crystal  space group  system  measured  method  volume [Å³ per atom]
SrCa₂LaNi intermetallic  P4/mmm  -1.5% (100) biaxial strain  -  PBEsol  34.0
ZrSiC₂  P3m1  -  -  LDA  12.8
wurtzite ZnTe  -  -1.2% (101̄0) biaxial strain  unstrained ZnTe (P63mc): volume = 27.59 Å³/atom (diffraction)  PET-MAD-S 1.6 (machine-learned potential)  28.1
Mo₂Zn intermetallic  P3̄m1  -  -  HSE03  15.1